How well do first-principles methods describe C6H18O8P2Zn (C2/c)?

Volume
- calculated, r2SCAN+rVV10: 9.05 Å³/atom
- expt.: 9.61 Å³/atom (120 K, diffraction)